First-principles data

compound	space group	theory	average volume per atom [Å^3/atom]	experimental value
Cd2ZnSe2Te	P1	PET-MAD-S 1.6 (machine-learned potential)	28.7	-
In2Te5	I4/m	DFT (PBEsol)	32.9	In2Te5 (C2/c): volume = 35.19 Å³/atom (diffraction)